DFT results

When an isolated sheet of HfSnS₂Se₂ (biaxial in-plane strain ε = +6%) is calculated with DFT-HSE06, the electron affinity is 6.34 eV. When HfO2 (space group P42/nmc) (-2.4% uniaxial strain along [001]) is calculated with DFT-PBEsol, the mean transverse strain is 0.283 %. When TiNbO₄ (space group Cmmm) is calculated with DFT-PBE, the volume is 11.3 Å³ per atom. When cubic niobium carbide is calculated with revPBE, the volume is 11.3 Å³ per atom. As measured, NbC (Fm-3m) has a volume of 11.16 Å³/atom (diffraction). When MoP₂ (molybdenum diphosphide) (space group Cmc2₁) (applied [100]–[010] shear of +1.5%) is calculated with PET-MAD-S 1.6 (machine-learned potential), the energy relative to the unstrained cell is 1.077 meV/atom and the shear stress is 1.574 GPa. We ran DFT-PBE on LiGa (space group Fd-3m) (remark: without LO-TO splitting) and found that its highest zone-center phonon frequency is 343 cm⁻¹. We ran DFT-PBEsol on La2YLuO6 (space group P3m1) and found that its bulk modulus is 135 GPa. We ran DFT-PBE on HfSn₃S₈ (space group R-3m) and found that its computed band gap is 0.72 eV. When PbGe₂SiO₈ (space group Cmm2) is calculated with DFT-PBE, the hole mass (harmonic mean over directions) is 1.489 m_e. We ran DFT-PBE on EuCd₂Sb₂ (space group P-3m1) (external pressure of 6 GPa) and found that its density is 7.651 g/cm³, its mean distance to the nearest neighbour is 2.899 Å and its mean distance from the Cd site to its 7 nearest neighbours is 3.057 Å. When Sc₂AlGaO₆ (space group Cm) is calculated with DFT-PBEsol, the mean electron effective mass is 0.57 electron masses. We ran DFT-PBEsol on MnInAl (space group Fmmm) and found that its longest distance from In to its first shell of neighbours is 3.116 Å. When Pt4Zn3Sn3 (space group P2/m) (on the lattice of Pt4Zn3Ge3) is calculated with DFT-PBE, the mean distance to the nearest neighbour is 2.555 Å and the mean distance from the Sn site to its first shell of neighbours is 2.847 Å. We ran rev-vdW-DF2 on Pb₂Si₆C₇Ge (space group P3m1) (-3.6% biaxial strain in (0001), no Poisson relaxation) and found that its density of states within about 0.4 eV of the Fermi level is 0.173 states/eV per atom, its energy relative to the unstrained cell is 40.17 meV/atom and its mean in-plane stress, positive in tension is -12.96 GPa. We ran DFT-PBE on Mo3TaCo12 (space group R-3m) and found that its density of states within about 0.4 eV of the Fermi level is 0.907 states/eV per atom. When TaNb₂P₃ (space group Cm) is calculated with DFT-PBEsol, the density of states within about 0.2 eV of the Fermi level is 0.193 states/eV per atom.